Benchmark for CsKMo3O10 (P-1)

Volume. Calculations give 16.95 Å³/atom with r2SCAN meta-GGA. Experiment gives 16.22 Å³/atom (293 K, diffraction).